Formula	Space group	Case	Method	Calculated energy band gap [eV]	experiment
rhombohedral manganese disulfide (MnS$_{2}$)	R-3m	biaxial ε$_{∥}$ = +3.6%, (0001) plane	optB88-vdW	0.0	unstrained MnS2 (Pa-3): band gap 2.0 eV (approximate value quoted from Zhou et al.)
MoRhPt2Al4	P4mm	-	GGA-PBEsol	0.0	-